Computed values

zinc-blende scandium nitride
functional: PET-OMAD-S (machine-learned potential)
shear modulus (Hill average): 49.05 GPa
Young's modulus (Hill average): 132.0 GPa
elastic constant C11: 180.6 GPa
elastic constant C12: 122.8 GPa
elastic constant C44: 69.84 GPa

SnCdSe2 (P4/mmm), +2.4% uniaxial strain along [001], other dimensions held
functional: MS2
remark: doubtful: the differences between the cells may be largely numerical noise or rounding
density of states within about 0.2 eV of the Fermi level: 0.195 states/eV per atom

rhombohedral GaInPAs (R3m), +1.5% uniaxial deformation along [11-20]
functional: MACE-MPA-0 (machine-learned potential)
volume: 25.4 Å³/atom

orthorhombic InB4Ge (Pmmm)
functional: GGA-PBE
density: 5.713 g/cm³
mean distance to the nearest neighbour: 2.085 Å
lattice constant a: 3.103 Å
lattice constant b: 4.011 Å
lattice constant c: 5.388 Å
mean distance from the In site to its 12 nearest neighbours: 2.696 Å

B1 aluminum nitride, biaxial ε_∥ = +1.6%, (111) plane
functional: HSE06
calculated smallest direct gap: 6.729 eV
experiment: AlN (F-43m): smallest direct gap = 5.93 eV (film, spectroscopic ellipsometry)

orthorhombic AlRhCo2 (Immm)
functional: GGA-PBEsol
net moment: 0.87 μB/atom

RuNiCl6, sheet, +0.5% biaxial strain in its plane
functional: GGA-PBEsol
remark: without LO-TO splitting
top optical phonon: 330 cm-1

trigonal AlGaInP3 (P3m1), -1.5% uniaxial deformation along [1-100]
functional: GGA-PBE
volume: 22.5 Å³/atom

Ga3AlN3Sb (Pmm2)
functional: LDA
remark: without LO-TO splitting
top optical phonon: 719 cm-1

orthorhombic SnZrPb2O6 (Pmm2)
functional: GGA-PBEsol
mean electron mass: 0.34 m_e

rhombohedral CdPbS2 (R-3m)
functional: LDA
energy of formation: -0.66 eV/atom

trigonal MoWSTe3 (P3m1)
functional: LDA
remark: doubtful: the gap is so narrow that the bands may be crossed or inverted
calculated band gap: 0.13 eV